formula & symmetry & case & experiment & method & remark & mean atomic volume [Å^3/atom] \\
\hline
NbWS$_3$Se & P3m1 & -0.8% biaxial strain parallel to (0001) & - & PBE+D3(BJ) & - & 18.3 \\
monoclinic yttrium sesquioxide & C2/m & - & Y2O3 (Ia-3): volume = 14.87 Å³/atom (diffraction) & DFT (PBEsol) & - & 13.5 \\
CrTiHfN$_3$ & Imm2 & -1% biaxial strain parallel to (001) & - & PET-OMat-S (machine-learned potential) & - & 10.0 \\
cubic perovskite calcium metastannate & Pm-3m & at 4 gigapascals & CaSnO3 (Pm-3m) at ambient pressure: volume = 10.97 Å³/atom (diffraction) & MACE-MPA-0 (machine-learned potential) & - & 13.1 \\
ordered Mg$_{0.2}$Cd$_{0.2}$Zn$_{0.6}$Se & R3m & - & - & MACE-MPA-0+D3(BJ) (machine-learned potential) & - & 24.6 \\
ordered Ge$_{0.5}$Si$_{0.5}$C & R3m & - & - & GFN1-xTB (tight binding) & doubtful: it relaxed to a cell whose proportions differ from the given one's by over 8% & 18.2 \\
Ni$_3$Cu$_3$Sn$_2$ & R-3m & at 7.5 gigapascals & - & DFT (PBE) & - & 13.1 \\
Ag$_5$CuSn$_2$ & Pmm2 & - & - & MACE-MPA-0 (machine-learned potential) & - & 18.6 \\
ordered Si$_{0.75}$Ge$_{0.25}$O$_2$ & C2 & - & - & SCAN & - & 14.1 \\
Ba$_3$Ag$_2$ & R-3 & +1% uniaxial strain parallel to [11-20] & - & MACE-MPA-0 (machine-learned potential) & - & 41.8 \\
ZrSnSe$_4$ & Cmmm & at 3 gigapascals & - & DFT (PBEsol) & - & 25.4 \\
Ga$_7$P$_3$Sb$_4$ & R3m & +2% uniaxial strain parallel to [0001] & - & PET-OMat-S (machine-learned potential) & - & 26.3 \\
NbSiC$_2$ & R3m & - & - & PET-OMAD-S (machine-learned potential) & - & 12.2 \\
Yb$_2$SO & P4/mmm & +2% biaxial strain parallel to (001) & - & DFT (PBEsol) & - & 18.1 \\
Ti3GeO8 & P3m1 & - & - & DFT (PBEsol) & - & 23.6 \\
M'-yttrium orthotantalate & P2/c & - & volume = 12.22 Å³/atom (diffraction) & SevenNet-l3i5 (machine-learned potential) & - & 12.7 \\